Computed values

We ran DFT (PBEsol) on cubic Na3SbSe4 (I-43m) and found that its ΔE_f is -0.7 eV per atom.
We ran r2SCAN meta-GGA on orthorhombic RuNiAg5Al (Pmm2) and found that its average volume per atom is 16 Å3/atom.
When In5Sn2 (C2/m) (+1% uniaxial strain along [100]) is calculated with SG4 (remark: doubtful), the density of states within about 0.2 eV of the Fermi energy is 0.462 states/eV per atom.
When monoclinic K2Hf2O5 (C2/m) is calculated with r2SCAN meta-GGA (remark: doubtful: two programs disagree under PBEsol), the ΔE_f is -3.1 eV per atom.
We ran r2SCAN meta-GGA on Rb3MnH6 (Fm-3m) and found that its density of states within about 0.2 eV of the Fermi energy is 0.652 states/eV per atom, its spin polarization ratio near the Fermi energy is -99.39 %, its arithmetic mean of the Voigt and Reuss shear moduli is 10.22 GPa, its Young's modulus E in the Hill approximation is 27.05 GPa, its C12 is 13.49 GPa and its C44 is 6.89 GPa.
When tetragonal Hg3S2Se (I-4m2) is calculated with Stillinger-Weber (force field), the average volume per atom is 26 Å3/atom.
We ran rVV10 on orthorhombic Cr2OSBr2 (Pmmn) (at 1.5 GPa) and found that its average volume per atom is 20 Å3/atom.
When Ni3CuAl2 (P3m1) (-2.4% biaxial strain in the (11-20) plane) is calculated with HISS, the average volume per atom is 12 Å3/atom.
We ran PET-OMat-S (machine-learned potential) on monoclinic Ni4InGa5 (Cm) and found that its average volume per atom is 15 Å3/atom.
When orthorhombic Ga2BPAs2 (Imm2) is calculated with r2SCAN meta-GGA, the average volume per atom is 19 Å3/atom.
When Cs2AgGeBr5Cl (I4mm) is calculated with HSE06 hybrid DFT (remark: without LO-TO splitting), the highest optical phonon frequency at Γ is 180 cm⁻¹.
We ran DFT (PBEsol) on orthorhombic Zr2CrMnCo2 (Cmcm) (-3% biaxial strain in the (100) plane) and found that its density of states within about 0.4 eV of the Fermi energy is 1.208 states/eV per atom, its spin polarization ratio near the Fermi energy is -3.80 %, its maximum site-projected spin moment is 1.234 μ_B, its strain energy E_s is 29.38 meV per atom and its mean in-plane stress σ_∥ (positive = tensile) is -11.79 GPa.
We ran r2SCAN meta-GGA on CoNi7Si2Ge2 (Pm) (at 5 GPa) and found that its density of states within about 0.4 eV of the Fermi energy is 0.431 states/eV per atom.
We ran DFT (PBEsol) on triclinic AgGa3AsPSe2 (P1) and found that its average volume per atom is 23 Å3/atom.
When ZrPt2Ni (I4/mmm) is calculated with DFT (PBEsol), the C13 is 179.8 GPa, the C33 is 339.1 GPa, the C44 is 109.2 GPa, the polycrystalline Poisson's ratio ν (Hill average) is 0.317, the polycrystalline P-wave velocity is 4.885 km s⁻¹ and the transverse sound velocity v_t of the polycrystalline aggregate is 2.529 km s⁻¹.
We ran r2SCAN meta-GGA on hexagonal SrAuAs (P-6m2) (-1.2% biaxial strain in the (0001) plane) and found that its cell parameter a is 4.399 Å, its lattice parameter c is 4.401 Å, its density is 8.095 g/cm³, its average nearest-neighbor distance is 2.813 Å, its shortest center-to-vertex distance in the Au coordination polyhedron is 2.540 Å and its longest Au bond length in the first coordination shell is 2.540 Å.
We ran DSH on tetragonal Sc2VAsO8 (I-4) (+2% uniaxial strain along [001], other dimensions held) and found that its theoretical VBM–CBM gap is 5.4 eV.
We ran rVV10 on triclinic PdTe2Br6 (P-1) (at 6 GPa) (remark: doubtful: the gap is so narrow that the bands may be inverted) and found that its electron effective mass m* is 0.40 m_e.
We ran OFR2 on tetragonal W3Ni4 (I4/mmm) and found that its density of states within about 0.2 eV of the Fermi energy is 0.931 states/eV per atom.
We ran DFT (PBEsol) on ZrTa4Mo (Amm2) and found that its average volume per atom is 18 Å3/atom.
When alpha-MoB2 is calculated with r2SCAN meta-GGA, the cell parameter a is 3.017 Å, the lattice parameter c is 3.324 Å, the density is 7.451 g/cm³, the average nearest-neighbor distance is 1.964 Å, the shortest center-to-vertex distance in the B coordination polyhedron is 1.742 Å and the longest B bond length in the first coordination shell is 1.742 Å. Measurements on it find a = 3.039, c = 3.055 Å (diffraction) and a density of 7.78 g/cm³ (AlB2 type, X-ray density).
When Al5BNP3As2 (Pm) is calculated with PET-OMAD-S (machine-learned potential), the arithmetic mean of the Voigt and Reuss shear moduli is 47.67 GPa, the Young's modulus E in the Hill approximation is 121.9 GPa, the polycrystalline Poisson's ratio ν (Hill average) is 0.278, the polycrystalline P-wave velocity is 6.988 km s⁻¹, the transverse sound velocity v_t of the polycrystalline aggregate is 3.874 km s⁻¹ and the Debye characteristic temperature from elastic data is 494.5 K.
When hexagonal AlCu7 (P-6m2) is calculated with SevenNet-l3i5 (machine-learned potential), the ΔE_f is -0.1 eV per atom.
When orthorhombic Cd2SnO4 (Pbam) is calculated with r2SCAN meta-GGA, the theoretical VBM–CBM gap is 1.1 eV.
We ran rev-vdW-DF2 on trigonal V2Sn3S3Se7 (P3m1) and found that its average volume per atom is 23 Å3/atom.
We ran r2SCAN meta-GGA on Sc4PSeS2 (P2/m) and found that its shortest center-to-vertex distance in the Se coordination polyhedron is 2.729 Å and its longest Se bond length in the first coordination shell is 2.741 Å.
When ZnSiPAs (Cc) is calculated with DFT (PBEsol), the bulk modulus B is 84 GPa.
We ran rMGGAC on hexagonal CaAg2Ga3 (P6/mmm) and found that its density of states within about 0.2 eV of the Fermi energy is 0.261 states/eV per atom.
We ran MACE-MPA-0 (machine-learned potential) on RuCo3NiAg3 (P1) (P1 order with 47% unlike pairs) and found that its energy relative to the P1 ordering with 40% unlike pairs is 2.707 meV per atom.
We ran SG4 on trigonal NaLi2IrH6 (P-3m1) and found that its ΔE_f is -0.4 eV per atom.
When tetragonal BaVNiAs2 (I-4m2) (spins parallel) is calculated with r2SCAN meta-GGA, the net magnetic moment μ is 0.2 Bohr magnetons per atom.
We ran HSE06+D3(BJ) on triclinic C8H8Fe2N8O4S2 (P-1) (at 0.5 GPa) (remark: doubtful: the cell isn't fully relaxed) and found that its lowest q = 0 optical phonon frequency ν_opt (minus sign if imaginary) is 29.77 cm⁻¹.